Simulation summary

PBE+U gives PbFe2TiO6 (R3) (in the PbFe2SnO6 lattice) a net magnetic moment μ of 0.0 μ_B/atom.
LDA predicts that NaCrSe2 (R-3m) (+3% biaxial strain in the (0001) plane, other dimensions held) has a net magnetic moment μ of 0.8 μ_B/atom. In the lab, unstrained NaCrSe2 (R-3m) shows a saturation moment per atom of 0.75 μB (single crystal, in a saturating field, 2 K, SQUID magnetometry).
PBE predicts that Ba2CuWO6 (I4/mmm) has a net magnetic moment μ of 0.1 μ_B/atom.
r²SCAN predicts that HfVNb2N4 (P2/m) (in the HfTaNb2N4 lattice) has a net magnetic moment μ of 0.2 μ_B/atom.